Computed values

formula  space group  system  functional  remark  result  observed
Ca2DyS3  P-3m1  -  DFT (r2SCAN)  -  volume 22.8 Å³/atom  -
WOF3  Cmcm  +1.6% biaxial strain in the (100) plane  MGGAC  -  density of states within about 0.2 eV of the Fermi level 0.705 states/eV per atom  -
BaLaPd2Ga2  P-3m1  -  DFT (r2SCAN)  -  energy of formation -0.75 eV/atom  -
monoclinic AuPO₄  C2/c  -  rVV10  doubtful: it relaxed to a cell whose proportions differ from the given one's by over 8%  energy of formation -1.37 eV/atom  -
rhombohedral Nb₂Cr₃Mo  R-3m  biaxially strained by -0.5% in the (0001) plane  DFT (LDA)  -  density of states within about 0.2 eV of the Fermi level 1.227 states/eV per atom  -
triclinic Mg₆SO₃Se₂  P1  biaxially strained by +2% in the (100) plane  DFT (r2SCAN)  -  lattice constant a 6.125 Å; lattice constant b 6.342 Å; lattice constant c 6.542 Å; density 2.992 g/cm³; mean distance to the nearest neighbour 2.129 Å; shortest distance from Mg to its first shell of neighbours 1.973 Å  -
orthorhombic Hf₂TiCoV₄Ge₄  Amm2  -  DFT (r2SCAN)  doubtful: the cell and its end members may not have kept one structure  energy of mixing from HfTiV2Ge2 and HfCoV2Ge2 in the I4mm structure 20.95 meV/atom  -
Ti2ZnAl3  P63/mmc  on the lattice of Sc2ZnAl3  DFT-PBEsol  -  resistivity from phonons at 300 K (in the basal plane) 67.06 μΩ cm; resistivity from phonons at 300 K (along c) 53.42 μΩ cm; electron-phonon coupling constant λ 0.271; electrons' mean free path at 300 K 4.257 nm  -
Hg3SbAs2P3  P31m  -  rVV10  -  shear modulus (Hill average) 9.37 GPa; Young's modulus (Hill average) 24.88 GPa; highest zone-centre vibration of the computed cell 380.5 cm⁻¹; energy of mixing from HgAsP and HgSbP in the P3m1 structure 3.476 meV/atom; Poisson's ratio (Hill average) 0.327  -
monoclinic Sr₄MnCuO₆  C2/m  -  DFT (LDA)  -  largest spin moment on one atom 3.069 μB  -
rhombohedral AlB₄P₅  R3m  -  r2SCAN+SOC  -  volume 13.3 Å³/atom  -
trigonal ScGa₂AlN₄  P3m1  biaxially strained by -1.5% in the (0001) plane  PET-OMat-S (machine-learned potential)  -  volume 11.9 Å³/atom  -
CsLiPtF6  P312  -  DD-RSH-CAM  -  computed smallest direct gap 9.752 eV  -
rhombohedral PtN₂O₂  R-3m  at p = 1 GPa  r2SCAN+D3(BJ)  -  computed band gap 2.03 eV  -
tetragonal Ti₂V₂Ir  I4/mmm  -  MACE-MPA-0 (machine-learned potential)  -  energy of formation -0.46 eV/atom  -
wurtzite CdO  P6₃mc  uniaxial strain ∥ [1-100]: -1%  DFT-PBEsol  -  volume 16.1 Å³/atom  unstrained CdO (Fm-3m): volume = 12.94 Å³/atom (diffraction)
Sc2Ni8AlIn  Immm  -  hybrid DFT (HSE06)  -  energy of formation -0.34 eV/atom  -
tetragonal MgTiN₂  I4₁/amd  constrained to the MgTaN₂ lattice  DFT (r2SCAN)  -  computed band gap 0.20 eV  -
cubic Si  Ia-3  at p = 4 GPa  PET-OMAD-S (machine-learned potential)  -  lowest optical phonon at the zone centre (negative if imaginary) 37.01 cm⁻¹  -
monoclinic In₄NSbAs₂  Pm  -  vdW-DF-cx  -  energy of formation -0.02 eV/atom  -
MgHg3O4  I4/mmm  -  LAK  -  computed band gap 0.00 eV  -
cinnabar CdTe  P3121  -  AM05  -  volume 30.9 Å³/atom  CdTe (F-43m): volume = 34.01 Å³/atom (diffraction)
cubic HfPdAgAl  F-43m  -  DFT-PBEsol  without LO-TO splitting  top optical phonon 227 cm-1  -
Ca2CoZnO2Se2  P3m1  -  DFT-PBEsol  not the ground state  volume 17.8 Å³/atom  -
LuScO2  R-3m  -  SevenNet-l3i5 (machine-learned potential)  -  lowest optical phonon at the zone centre (negative if imaginary) 108.1 cm⁻¹  -
cubic LiYPtSn  F-43m  -  DFT (r2SCAN)  doubtful  mean electron mass 1.12 m_e  -
InGa2SbAs2  Cm  -  hybrid DFT (HSE06)  doubtful: it includes the strain energy of another functional's geometry  energy of formation -0.35 eV/atom  -
cubic Mg₂NiCu  Fm-3m  -  optPBE-vdW  without LO-TO splitting  top optical phonon 288 cm-1  -
kesterite-type Cu₂ZnSnS₄  -  -  hybrid DFT (HSE06)  -  computed band gap 1.43 eV  -
rhombohedral Cu₂TiCl₆  R3  constrained to the Cu₂SnCl₆ lattice  rVV10  without LO-TO splitting  top optical phonon 304 cm-1  -
monoclinic Y₅ScN₆  C2/m  -  hybrid DFT (HSE06)  -  computed smallest direct gap 1.594 eV  -
tetragonal Mg₃ZnSe₄  P4/mmm  -  DFT-PBEsol  -  elastic constant C33 129.4 GPa; elastic constant C44 43.05 GPa; Poisson's ratio (Hill average) 0.234; longitudinal speed of sound in a polycrystal 5.172 km/s; transverse speed of sound in a polycrystal 3.049 km/s; elastic Debye temperature 372.1 K  -